Computed values

Formula; Symmetry; System; Theory; Remark; Result; experiment
MgZn26O27; F-43m; -; HSE06; -; magnetic moment per atom 0.00 Bohr magnetons per atom; -
GaZr6C4; Cmcm, orthorhombic; -; r2SCAN; -; mean atomic volume 15.2 Å^3/atom; -
CrSi35C36; P3m1, trigonal; -; HSE06; -; calculated electronic band gap 2.54 eV; -
Ba2Ge; Pnma, orthorhombic; -; r²SCAN+rVV10; -; mean atomic volume 38.1 Å^3/atom; volume 38.42 Å³/atom (diffraction)
tetragonal TiBaO3; P4mm, tetragonal; -; DD-r²SCANH with spin-orbit coupling; -; calculated electronic band gap 3.86 eV; band gap 3.3 eV (n-type)
chalcopyrite GaAgSe2; I-42d, tetragonal; -; HSE06; -; calculated minimum direct band gap 1.40 eV; band gap 1.83 eV (direct)
KNa3Al4S6; C2/m; -; r²SCAN+rVV10; -; magnetic moment per atom 0.00 Bohr magnetons per atom; -
Ag8CuAs7Se16; P-1; -; r²SCANh; -; "density 6.25 g/cm^3; formation energy ΔEcp relative to the most competing phases 80 meV/atom"; -
CoFe14Tc; Cmmm, orthorhombic; -; r2SCAN; -; bulk modulus B0 167 GPa; -
SbAsTe3; Cmc2_1, orthorhombic; -; HSE06; -; calculated electronic band gap 0.37 eV; -
Ti11Se4; C2/m, monoclinic; (20-1)-oriented surface; r2SCAN; -; specific surface energy 1.37 J/m²; -
Na3InS3; C2/c; -; r²SCAN+rVV10; -; bulk modulus B0 29 GPa; -
Mg2SrSb2; P-3m1, trigonal; -; HSE06 with spin-orbit coupling; -; calculated electronic band gap 1.27 eV; -
PtTe5; P-3m1; -; r²SCAN+rVV10; -; magnetic moment per atom 0.00 Bohr magnetons per atom; -
MoMnTeO6; P2_12_12, orthorhombic; (001)-oriented surface; r²SCAN+U+rVV10; -; specific surface energy 0.28 J/m²; -
ReGe2; Pnma, orthorhombic; -; r2SCAN; -; formation energy per atom 0.16 eV/atom; ReGe2 (phase not stated): formation enthalpy -8.37 kJ/mol, or -0.0289 eV/atom (vapor-tension measurements)
CuAlOS; P4/nmm; -; r2SCAN; -; formation energy per atom -1.58 eV/atom; -
Li3Ti2V3O10; P-1; -; HSE06; -; "maximum magnetic moment on an individual atom 1.49 μB; energy of the lowest non-ferromagnetic order relative to the ferromagnetic state -8 meV per magnetic atom"; -
BaAs3; C2/m, monoclinic; (100)-oriented surface; r²SCAN+rVV10; -; specific surface energy 0.62 J/m²; -
Ga3NiHf2; Cm, monoclinic; (20-1)-oriented surface; r2SCAN; on the first side of (20−1), C next to Ga, Hf and Ni, O to Hf; "r²SCAN barrier height ΔE‡ for dissociating adsorbed CO 1.32 eV; TS energy for CO bond scission calculated with the r2SCAN meta-GGA -0.881 eV"; -
GaInMgTe4; I-4, tetragonal; -; HSE06; -; mean atomic volume 34.1 Å^3/atom; -
AlGaAsP; I2_12_12_1, orthorhombic; (012)-oriented surface; r2SCAN; -; specific surface energy 0.88 J/m²; -
PdSe2; C2/c, monoclinic; -; r2SCAN; -; "density 6.96 g/cm^3; formation energy ΔEcp relative to the most competing phases -36 meV/atom; cohesive energy Ec 3.37 eV/atom"; PdSe2 (distorted pyrite-type orthorhombic, Pbca): density 6.77 g/cm³
ramsayite (Ti2Na2Si2O9); -; -; r²SCAN+U; -; formation energy per atom -3.05 eV/atom; -
Sc4N2S3; C2/m, monoclinic; -; r2SCAN; -; "density 3.22 g/cm^3; formation energy ΔEcp relative to the most competing phases 43 meV/atom; cohesive energy Ec 5.99 eV/atom"; -
CaBiCrO5; Pbca; -; r2SCAN; -; mean atomic volume 14.6 Å^3/atom; -
Ni6YSi4; P-6m2, hexagonal; (10-11)-oriented surface, no spin; r2SCAN; -; specific surface energy 1.87 J/m²; -
TcNb3; P4/mmm, tetragonal; (111)-oriented surface; r2SCAN; -; specific surface energy 2.82 J/m²; -
ZrSrNaSbO6; F-43m, cubic; -; r2SCAN; -; formation energy per atom -2.69 eV/atom; -
Ta3Ba4LiO12; Im-3m, cubic; -; r2SCAN; -; formation energy per atom -3.21 eV/atom; -
Hf4CaN6; Cmcm, orthorhombic; -; HSE06; -; "Nv*K* for holes (HSE06) 2.8; smallest principal hole effective mass (HSE06) 0.59 m_e; mh* in the heaviest direction (HSE06) 10.19 m_e; minimum same-k energy spacing between the topmost valence band and the next near the valence band maximum in HSE06 0.00 eV; assured hole Fermi surface complexity factor (HSE06) 2.0; assured DOS mass md* for holes from HSE06 2.26 m_e"; -
PaLi3Se4; P2/c, monoclinic; -; an optimally tuned hybrid with spin-orbit coupling; -; calculated electronic band gap 2.65 eV; -